Calculated properties

BAl3Sb4 (space group Pmm2) was studied in DFT (r2SCAN), where its E_form equals 0.3 eV per atom.

As measured, unstrained CuI (F-43m) has a volume of 27.74 Å³/atom (diffraction). Within PET-MAD-S 1.6 (machine-learned potential), zinc-blende CuI (-2% (111) biaxial strain) is found to have a volume of 27 A^3/atom.